Calculated properties

We ran PBEsol on Ga<sub>3</sub>AlN<sub>4</sub> [I-42m] (-1.5% uniaxial strain along [001]) and found that its theoretical smallest direct gap is 2.314 eV. Experimentally, Ga3AlN4 (alloy, P63mc) has a band gap of 3.95 eV (film, 106 nm, 300 K, spectroscopic ellipsometry).
We ran PBEsol on TaSe<sub>4</sub> [P4/mcc] and found that its elastic constant C44 is 26.08 GPa, its Poisson's ratio (Hill average) is 0.238, its longitudinal speed of sound in a polycrystal is 3.739 km/s, its transverse speed of sound in a polycrystal is 2.193 km/s and its elastic Debye temperature is 258.1 K.
When MgCuGaSe3 [Cm] is calculated with r2SCAN, the density is 4.684 g/cm³, the mean distance to the nearest neighbour is 2.426 Å, the lattice constant a is 13.38 Å, the lattice constant b is 4.032 Å, the lattice constant c is 5.735 Å and the β of the conventional cell is 115.4 °.
We ran PBEsol on ZrIrSb [F-43m] (-3.6% biaxial strain in the (001) plane) and found that its volume is 20.0 Å³/atom.